Calculated properties

| compound | symmetry | case | theory | remark | result | experiment |
|---|---|---|---|---|---|---|
| MnNi3N | P4/mmm | - | PBEsol | - | average volume per atom 10.2 A^3/atom | - |
| NbWReS6 | - | sheet, in-plane strain: +2.4%, biaxial | HSE06@PBE | - | theoretical smallest direct gap 1.697 eV | - |
| L12 TiAl3 | Pm-3m | - | PET-MAD-S 1.6 (machine-learned potential) | - | average volume per atom 15.5 A^3/atom | - |
| Ni | Fm-3m | - | MEAM (force field) | - | G_VRH 85.06 GPa; VRH-averaged elastic modulus E 221.5 GPa; C11 262.2 GPa; C12 148.2 GPa; C44 111.3 GPa; Poisson's ratio (Voigt–Reuss–Hill average) 0.302 | shear modulus = 77 GPa, Young's modulus = 207 GPa (fcc, average), C11 = 245 GPa (fcc), C12 = 147.3 GPa (cubic, single crystal, 298 K), C44 = 124 GPa (single crystal, resonant frequency in saturating field), Poisson's ratio = 0.31 (polycrystal, 295 K) |
| SnS2 | P63/mmc | - | LDA | doubtful: it includes the strain energy of another functional's geometry | relative total energy (I4/m phase taken as zero) 170.5 meV per atom | - |
| K4PCl | R-3m | - | LDA | doubtful: it relaxed to a cell whose proportions differ from the given one's by over 8% | lowest optical-branch frequency at the BZ center (negative for an imaginary mode) 62.29 1/cm | - |
| Sc5InN6 | C2/m | - | AM05 | doubtful: it includes the strain energy of another functional's geometry | formation energy -1.58 eV atom⁻¹ | - |
| Ti2NF2I | Pmmm | on the lattice of Ti2NF2Br | PBEsol | - | average nearest-neighbour interatomic distance 2.092 Å; I-site bond length averaged over the 4 nearest neighbours 2.738 Å | - |
| tetragonal SrC2 | I4/mmm | +3% uniaxial strain along [110], other dimensions held | r²SCAN | without LO-TO splitting | highest-frequency Γ mode without LO–TO splitting 1905 1/cm | unstrained SrC2 (I4/mmm): highest zone-centre phonon = 1847 cm⁻¹ (powder, Raman) |
| CaMgH4 | P21/m | biaxially strained by -1.5% in the (010) plane | PET-OMat-S (machine-learned potential) | - | lowest optical-branch frequency at the BZ center (negative for an imaginary mode) 102.5 1/cm | - |
| H | Cmmm | [010], [100] shear strain component = +1.5% | r²SCAN+D3(BJ) | - | elastic strain energy 0.017 meV per atom; shearing stress (τ) 0.020 GPa | - |
| InF3 | Pm-3m | biaxially strained by -1.2% in the (001) plane | TASK | - | theoretical band gap 6.57 eV | unstrained InF3 (R-3c): band gap = 8.2 eV |
| NbSiC2 | P63mc | - | PBEsol | without LO-TO splitting | highest-frequency Γ mode without LO–TO splitting 706 1/cm | - |
| Ba2NbSnO6 | I4/m | - | MACE-MPA-0 (machine-learned potential) | - | lowest optical-branch frequency at the BZ center (negative for an imaginary mode) 48.48 1/cm | - |
| beta-PtAl | - | - | PBE | - | average volume per atom 14.8 A^3/atom | - |
| Gd2SeP | R-3m | - | PBEsol | doubtful | density of states within about 0.2 eV of the Fermi energy 0.521 states/eV per atom | - |
| AuCu5Sn6 | P-3m1 | - | SevenNet-l3i5 (machine-learned potential) | - | formation energy -0.04 eV atom⁻¹ | - |
| antifluorite Mg2Ge | - | - | revTPSS | - | formation energy -0.30 eV atom⁻¹ | formation enthalpy = -27.53 kcal/mol (298 K) |
| RbVNiO6 | Imma | - | HSEsol | - | net magnetization 0.22 Bohr magnetons per atom | - |
| ZrTiGeSi3 | C2 | +1% biaxial strain in the (001) plane | LDA | - | theoretical band gap 0.00 eV | - |
| CdHgBr4 | C2/m | - | PBE+D3(BJ) | - | Br-site bond length averaged over the 3 nearest neighbours 2.822 Å | - |
| marcasite-type RuP2 | - | +3% [100] uniaxial strain | LDA | - | average volume per atom 14.3 A^3/atom | unstrained RuP2 (Pnnm): volume = 14.42 Å³/atom (diffraction) |
| BeTe3 | P-421m | - | PBEsol | - | ρ 5.596 g/cm^3; average nearest-neighbour interatomic distance 2.662 Å; lattice parameter a 7.170 Å; length of lattice vector c 4.524 Å; Be-site bond length averaged over the 14 nearest neighbours 3.835 Å | - |
| AuCuSn2 | Pnnm | - | MACE-MPA-0 (machine-learned potential) | - | formation energy -0.11 eV atom⁻¹ | - |